Simulation summary

PBE+D3(BJ) run on β-copper(I) bromide finished: modulus of rigidity (Hill average) = 9.96 GPa, Hill-averaged Young's modulus = 28.04 GPa, elastic constant C11 = 62.70 GPa, elastic constant C12 = 44.92 GPa, elastic constant C13 = 41.15 GPa
GGA-PBE run on Ni2AuFe in Pmma, #51 finished: magnetization M = 1.1 μB/atom
PBE+D3(BJ) run on Ga2SeS in P-6m2, P-6m2 order with 0% unlike pairs finished: volume per atom = 23 Å3/atom
PBE+D3(BJ) run on MoSSe in P-6m2, #187, -2.4% biaxial strain in (0001), no Poisson relaxation finished: mean distance to the closest neighbouring atom = 2.449 Å, minimum first-shell coordination distance d_min of Mo = 2.395 Å, distance from molybdenum to the furthest atom in its first coordination sphere = 2.502 Å
PBE+D3(BJ) run on Mg3S2Se in P-3m1, #164 finished: mass per unit volume = 3.324 g/cm^3, mean distance to the closest neighbouring atom = 2.608 Å, unit-cell edge length a = 3.705 Å, length of lattice vector c = 9.078 Å, mean bond length between the Mg site and its 2 nearest neighbours = 2.596 Å
DFT-LDA run on AsP, sheet finished: VBM depth below vacuum = 4.5 eV
GGA-PBE run on ordered In0.5Al1.5O3 in R32, #155, biaxially strained by +2% in the (0001) plane finished: theoretical electronic band gap = 3.4 eV
MACE-MPA-0 (machine-learned potential) run on ordered Ba1.5Sr0.5OI2 in Cm, #8, ε_[010] = -1.2%, uniaxial finished: volume per atom = 36 Å3/atom
DFT-LDA run on Ga5YN6 in P-3m1, #164 finished: theoretical direct gap Eg,dir = 0.669 eV
GGA-PBEsol run on V2CP MAX phase in P63/mmc, #194 finished: density of electronic states g(E) within roughly 0.2 eV on either side of the Fermi level = 0.449 states/eV per atom
GGA-PBE run on Au7Pd in Fm-3m, #225 finished: density of electronic states g(E) within roughly 0.2 eV on either side of the Fermi level = 0.299 states/eV per atom
HSE run on Bi2PrO4Br in P4/mmm, #123 finished: max. atomic spin moment ms = 1.833 μB
MACE-MPA-0 (machine-learned potential) run on Ni2La3B2N3 in I4/mmm, #139, biaxially strained by +2.4% in the (001) plane finished: strain energy = 10.01 meV atom⁻¹, half-trace of the in-plane stress tensor (compression negative) = 4.534 GPa
GGA-PBEsol run on beta-LiAl in Fd-3m, -0.75% biaxial strain in the (001) plane (remark: without LO-TO splitting) finished: highest-frequency Γ mode without LO–TO splitting = 373 cm-1
PBE+U run on VBa2TeO6 in R-3m, #166 finished: max. atomic spin moment ms = 2.640 μB
DFT-LDA run on ordered W0.5Mo0.5S0.5Te1.5 in P3m1, #156 finished: theoretical electronic band gap = 0.3 eV
PET-OMat-S+D3(BJ) (machine-learned potential) run on ruthenium disulfide in Pnnm, #58 finished: energy relative to the pyrite phase = 48.15 meV atom⁻¹
PET-OMat-S (machine-learned potential) run on alpha-lithium aluminate, at p = 6 GPa finished: volume per atom = 8 Å3/atom; vs expt.: LiAlO2 (P41212) at ambient pressure: volume = 10.43 Å³/atom (345 K, diffraction)
EAM (force field) run on FeMo in Cmmm, #65 finished: volume per atom = 14 Å3/atom
r2SCAN+rVV10 run on Ni4Lu3YSb4 in P-43m, #215, at p = 9 GPa finished: volume per atom = 19 Å3/atom
GW (G₀W₀@LDA) run on TiO2 in P42/nmc, on the lattice of ZrO2 finished: theoretical electronic band gap = 2.8 eV; vs expt.: unstrained TiO2 (phase not stated): band gap = 3.03 eV (300 K)
HSE06@PBE run on magnesium metagermanate ilmenite finished: theoretical direct gap Eg,dir = 5.810 eV; vs expt.: MgGeO3 (Pbca): optical gap = 5.68 eV (polycrystal, 295 K, diffuse reflectance)
PW91 run on NbHfN2 in Ama2, #40 (remark: doubtful: it includes the strain energy of another functional's geometry) finished: ΔE relative to the P-6m2 configuration = -18.15 meV atom⁻¹
GGA-PBEsol run on Cr2GaCuSe6 in R3, #146, ε_[0001] = +1%, uniaxial finished: density of electronic states g(E) within roughly 0.2 eV on either side of the Fermi level = 0.336 states/eV per atom, spin polarization near the Fermi level = 54.85 %, max. atomic spin moment ms = 2.532 μB, strain energy = 0.196 meV atom⁻¹, uniaxial stress (tension positive) = 0.370 GPa